rutile HfO<sub>2</sub>
functional: PBE0
isotropic shear modulus μ (Hill approximation): 109.9 GPa
Young's modulus (Voigt–Reuss–Hill average): 283.8 GPa
elastic constant C<sub>11</sub>: 284.8 GPa
elastic constant C<sub>12</sub>: 197.6 GPa
elastic constant C<sub>13</sub>: 153.6 GPa
elastic constant C<sub>33</sub>: 494.1 GPa
observed: HfO2 (P21/c): shear modulus 109.2 GPa (powder, sonic resonance at room temperature); HfO2 (phase not stated): Young's modulus 220 GPa

Heusler ScPd2Sn [Fm-3m], (110) surface, 11.5 Å film
functional: r2SCAN meta-GGA
average DOS within approximately ±0.2 eV of the Fermi level: 0.443 states/eV per atom

CaSc4Ga5 [P4/mmm]
functional: DFT-LDA
remark: doubtful: it includes the strain energy of another functional's geometry
formation energy: -0.6 eV per atom

Hf2S2SeTe [P1], neutral Se vacancy (site 2 of 2), 24-atom cell, from the pure elements
functional: rVV10
remark: doubtful: it relaxed to a cell whose proportions differ from the given one's by over 8%
defect formation energy: 3.6 eV

AgAl<sub>4</sub>CuPt<sub>2</sub> [Pmm2, #25], Cd substitutional on Al (Cd<sub>Al</sub>) (site 4 of 4), 1 out of 16
functional: WC
average DOS within approximately ±0.4 eV of the Fermi level: 0.255 states/eV per atom

MgPd<sub>12</sub>Zr<sub>3</sub> [P4/mmm, #123], neutral Zr vacancy defect (Vac<sub>Zr</sub>) (site 2 of 2), 32-atom supercell, referenced to the pure elements
functional: r2SCAN meta-GGA
defect formation energy: 5.2 eV

Cu<sub>4</sub>Ni<sub>5</sub> [I4/mmm, #139]
functional: MACE-MPA-0 (machine-learned potential)
average volume per atom: 11 A^3/atom

A15 SbV<sub>3</sub> [Pm-3n, #223]
functional: HSE06 hybrid DFT
average DOS within approximately ±0.4 eV of the Fermi level: 0.356 states/eV per atom